Computed values

RuAl₂Co in Fm3̄m / GGA-PBEsol (remark: doubtful) / density of states within about 0.2 eV of the Fermi level: 0.503 states/eV per atom
Hf₃VSe₈, two-dimensional crystal / GGA-PBEsol (remark: doubtful: the average over energy may be far from the value at the Fermi level itself, and can even change the other way) / density of states within about 0.2 eV of the Fermi level: 0.467 states/eV per atom
Ag₂In in Amm2 / PBE+D3(BJ) / density of states within about 0.2 eV of the Fermi level: 0.301 states/eV per atom
C54 TiSi₂ in Fddd / LAK / density of states within about 0.2 eV of the Fermi level: 0.331 states/eV per atom
Cr₂HF in P4̄m2 / GGA-PBE (remark: not the ground state) / density of states within about 0.2 eV of the Fermi level: 1.122 states/eV per atom / mean Fermi velocity: 1.518 10⁵ m/s / spin polarisation near the Fermi level: 64.63 % / largest spin moment on one atom: 2.462 μB
Zn₃TlPAs₂ in P6̄m2 / WC / density of states within about 0.2 eV of the Fermi level: 0.464 states/eV per atom
CoMnNi in P3m1, on the lattice of CoPtNi / GGA-PBEsol (remark: doubtful) / density of states within about 0.2 eV of the Fermi level: 1.544 states/eV per atom / spin polarisation near the Fermi level: -50.71 % / largest spin moment on one atom: 2.911 μB
A15 V₃Pb / LDA / density of states within about 0.2 eV of the Fermi level: 1.416 states/eV per atom
rock-salt HfN in Fm-3m, -2% uniaxial strain along [001] / RPBE / density of states within about 0.2 eV of the Fermi level: 0.306 states/eV per atom / mean Fermi velocity: 10.73 10⁵ m/s / energy relative to the unstrained cell: 7.447 meV/atom / uniaxial stress, positive in tension: -10.74 GPa
Pb₅C₄Ge in Imm2 / r²SCAN / density of states within about 0.2 eV of the Fermi level: 0.104 states/eV per atom
rock-salt TiN in Fm3̄m / GGA-PBEsol / density of states within about 0.2 eV of the Fermi level: 0.401 states/eV per atom / mean Fermi velocity: 7.371 10⁵ m/s / shear modulus (Hill average): 200.7 GPa / Young's modulus (Hill average): 492.8 GPa / elastic constant C11: 643.1 GPa / elastic constant C12: 131.0 GPa; vs measured: shear modulus 176.2 GPa, Young's modulus 440 GPa, C11 625 GPa (cubic), C12 165 GPa (cubic)
W2Mo in Cmme, +1.2% biaxial strain in the (001) plane / r²SCAN / density of states within about 0.2 eV of the Fermi level: 0.447 states/eV per atom / energy relative to the unstrained cell: 7.253 meV/atom / mean in-plane stress, positive in tension: 6.180 GPa
Sn₂S₃Se in P3m1, under 1.5 GPa pressure / PBE+D3(BJ) (remark: doubtful) / density of states within about 0.2 eV of the Fermi level: 0.358 states/eV per atom
FePd₂PtNi₄ in P4mm, +2.25% uniaxial deformation along [001], cell otherwise fixed / GGA-PBE / density of states within about 0.2 eV of the Fermi level: 1.274 states/eV per atom / spin polarisation near the Fermi level: -61.84 % / largest spin moment on one atom: 3.053 μB / energy relative to the unstrained cell: 4.595 meV/atom / uniaxial stress, positive in tension: 5.184 GPa
SnReS₄ in P6̄m2, under 1 GPa pressure / rVV10 / density of states within about 0.2 eV of the Fermi level: 0.395 states/eV per atom
Ti2NbTa2C5 in Imm2 / GGA-PBE / density of states within about 0.2 eV of the Fermi level: 0.331 states/eV per atom
PtMnSb in F-43m / LDA / density of states within about 0.2 eV of the Fermi level: 0.246 states/eV per atom / mean Fermi velocity: 8.071 10⁵ m/s / spin polarisation near the Fermi level: 99.10 % / largest spin moment on one atom: 3.608 μB; vs measured: ordered moment 4.02 μB (for Mn, XMCD sum rules)
Hf₃Ru₃BiAsP in P6̄, under 10 GPa pressure / RPBE / density of states within about 0.2 eV of the Fermi level: 0.431 states/eV per atom
CdSnHg2Se4 in Pmmm / r²SCAN / density of states within about 0.2 eV of the Fermi level: 0.188 states/eV per atom
purple plague (AuAl₂), ε_[001] = +1.6%, uniaxial / GGA-PBEsol / density of states within about 0.2 eV of the Fermi level: 0.302 states/eV per atom / mean Fermi velocity: 10.96 10⁵ m/s / energy relative to the unstrained cell: 0.981 meV/atom / uniaxial stress, positive in tension: 1.128 GPa
LaMnCo in Imma / AM05 / density of states within about 0.2 eV of the Fermi level: 0.951 states/eV per atom / spin polarisation near the Fermi level: -16.61 % / largest spin moment on one atom: 2.765 μB
LiSn₂B₄ in Amm2, using the LiSn₂C₄ cell parameters / r²SCAN+rVV10 (remark: doubtful) / density of states within about 0.2 eV of the Fermi level: 0.376 states/eV per atom
Sr₂ZrNbO₆ in I4/m, +2.4% biaxial (100) strain at constant perpendicular cell length / GGA-PBE / density of states within about 0.2 eV of the Fermi level: 0.261 states/eV per atom / energy relative to the unstrained cell: 17.05 meV/atom / mean in-plane stress, positive in tension: 7.948 GPa
Sn₃C₂Ge in P3m1 / AM05 / density of states within about 0.2 eV of the Fermi level: 0.253 states/eV per atom
ZnAl₂S₄, two-dimensional crystal / GGA-PBE / density of states within about 0.2 eV of the Fermi level: 0.158 states/eV per atom
rutile WO₂ in P4₂/mnm / GGA-PBEsol / density of states within about 0.2 eV of the Fermi level: 0.280 states/eV per atom
RuCoNi in P3m1, (0001)-plane biaxial strain: +1% / GGA-PBE / density of states within about 0.2 eV of the Fermi level: 1.434 states/eV per atom / mean Fermi velocity: 2.968 10⁵ m/s / spin polarisation near the Fermi level: -19.08 % / largest spin moment on one atom: 1.393 μB
Nb2NAsO in P2/m, at 2 GPa / GGA-PBEsol / density of states within about 0.2 eV of the Fermi level: 0.519 states/eV per atom
PdNi₃Si₄ in Pm, +2.25% biaxial (100) strain at constant perpendicular cell length / GGA-PBE / density of states within about 0.2 eV of the Fermi level: 0.316 states/eV per atom / energy relative to the unstrained cell: 13.75 meV/atom / mean in-plane stress, positive in tension: 7.229 GPa
Co2NiSi6 in P-3m1, at 8 GPa / optB88-vdW / density of states within about 0.2 eV of the Fermi level: 0.217 states/eV per atom
TiRu₂Al in P4/mmm, ε_[001] = +3%, uniaxial / PBE+SOC / density of states within about 0.2 eV of the Fermi level: 0.602 states/eV per atom / mean Fermi velocity: 3.874 10⁵ m/s
V₂GeO in Cmmm / GGA-PBEsol / density of states within about 0.2 eV of the Fermi level: 0.734 states/eV per atom